DFT results

ScPt₅Sb [P4/mmm, #123] was studied in OFR2, where its V/N equals 17.1 Å³/atom.
Within GGA-PBEsol, Pt₃Pd₂In [Fddd, #70] ((001) in-plane biaxial strain of -1%) is found to have a V/N of 15.3 Å³/atom.
Within r2SCAN meta-GGA, La₆InGa [P6̄m2, #187] is found to have a V/N of 31.4 Å³/atom.
Sn2GeN [P63/mmc] was studied in r2SCAN meta-GGA, where its V/N equals 18.8 Å³/atom.
Within GGA-PBEsol, NiAgPd₂Sn₂ [P3m1, #156] is found to have a V/N of 16.2 Å³/atom.
Within PET-MAD-S 1.6 (machine-learned potential), K₂MgGeS₄ [I4̄2m, #121] is found to have a V/N of 24.0 Å³/atom.
AgGaTe2 [I-42d] (-1% uniaxial strain along [110]) was studied in CHGNet 0.3.0 (machine-learned potential) (remark: doubtful: it relaxed to a cell whose proportions differ from the given one's by over 8%), where its V/N equals 31.0 Å³/atom. Measurements on unstrained AgGaTe2 (I-42d) find a volume of 29.51 Å³/atom (diffraction).
Within r2SCAN meta-GGA, Zr₃Co₂Cu [P4/mmm, #123] ((001) in-plane biaxial strain of +1%) is found to have a V/N of 16.4 Å³/atom.
Y₂IrPd₃ [R3̄m, #166] (P = 12 GPa) was studied in HISS, where its V/N equals 17.1 Å³/atom.
W₂CrSe₄Te₂ [P3m1, #156] ((0001) in-plane biaxial strain of +1.5%) was studied in rev-vdW-DF2, where its V/N equals 22.8 Å³/atom.
Rb2K2AgAuAs2 [Pm] was studied in r2SCAN meta-GGA, where its V/N equals 31.3 Å³/atom.
Within r2SCAN meta-GGA, CoRh₂Pd₂ [I4/mmm, #139] is found to have a V/N of 13.9 Å³/atom.
Ca3Al3Sn2VO14 [P321] was studied in GGA-PBEsol, where its V/N equals 12.3 Å³/atom.
La₂PtAuGa₄Al₈ [I4/mmm, #139] was studied in vdW-DF3-opt1, where its V/N equals 19.1 Å³/atom.
CsBe₄As₃ [P4/mmm, #123] (-3% [001] uniaxial strain) was studied in mBEEF, where its V/N equals 18.6 Å³/atom.
Within SevenNet-l3i5 (machine-learned potential), Zn3Hg3S5Se [P1] is found to have a V/N of 23.9 Å³/atom.